DFT results

crystal	space group	system	measured	method	remark	result
chalcopyrite ZnSnAs2	I-42d	-	formation enthalpy = -58.6 kJ/mol	r2SCAN+D3	-	ΔE_f -0.2 eV/atom
AlN	-	-	electronic permittivity = 4.6	r2SCAN	-	electronic part of the relative permittivity (ε_el) 4.20
Ti5Ge3	P63/mcm, No. 193	-	a = 7.556, c = 5.223 Å (polycrystal, powder XRD)	PBE0	-	lattice parameter a 7.509 Å; c lattice constant 5.170 Å
NaInO2	R-3m, No. 166	r²SCAN-relaxed geometry	band gap = 3.9 eV (rhombohedral delafossite, powder, diffuse reflectance spectroscopy)	DD-RSH-CAM with spin-orbit coupling	-	calculated energy band gap 5.1 eV
TiS3	P21/m, No. 11	-	a = 4.948, b = 3.379, c = 8.748 Å (single crystal, single-crystal X-ray diffraction, on the paper's own axes)	LAK	-	lattice parameter a 5.119 Å; lattice constant b 3.451 Å; c lattice constant 9.039 Å; interaxial angle β 97.40 degrees
1T-ZrS2	P-3m1, No. 164	-	band gap = 1.7 eV	PBE0	-	calculated energy band gap 2.6 eV
lawrencite (FeCl2)	-	-	formation enthalpy = -341.79 kJ/mol (298.15 K)	LAK	-	ΔE_f -1.2 eV/atom
LiSrAlF6 (LiSAF)	-	-	-	revPBE+D3	-	elastic modulus C33 93.1 GPa; elastic modulus C44 41.1 GPa; elastic modulus C66 30.8 GPa
SnF4	I4/mmm, No. 139	-	-	HSE06, corrected for spin-orbit coupling	-	calculated smallest direct gap 5.99 eV
Bi3(TeO6)(BO3)	P63	-	-	BLYP	-	calculated energy band gap 2.5 eV
rock-salt CsF	Fm-3m, No. 225	-	volume = 27.11 Å³/atom (diffraction)	PBE	-	average volume per atom 29 Å³/atom
Sc3CrO6	R-3, No. 148	-	-	r2SCAN+rVV10	-	average volume per atom 11 Å³/atom
wurtzite ZnS	-	-	volume = 19.81 Å³/atom (diffraction)	PBE0	-	average volume per atom 20 Å³/atom
orthorhombic perovskite LaGaO3	-	-	a = 5.492 Å (295 K, diffraction, on the paper's own axes)	PBEsol	-	lattice parameter a 5.497 Å; lattice constant b 7.766 Å; c lattice constant 5.501 Å
hcp Ho	P63/mmc	-	ordered moment = 9.7 μB (for Ho, approximate, conical structure, neutron diffraction)	vdW-DF3-opt2	4f moments left out	spin magnetic moment of Ho 0.00 Bohr magnetons
rock-salt AgF	Fm-3m	-	zone-centre LO phonon = 9.6 THz (NaCl structure)	r2SCAN+rVV10	the same as without the splitting, since it is a metal in r²SCAN+rVV10	highest Γ-point phonon frequency including LO-TO splitting 206 cm⁻¹